At the r²SCAN level, antiperovskite Ca₃GeN shows a volume of 22 Å³/atom. Measurements on Ca3GeN (Pm-3m) find a volume of 21.53 Å³/atom (diffraction).
According to r²SCAN, LaAg₄Ga₂ (No. 65) has a volume of 20 Å³/atom.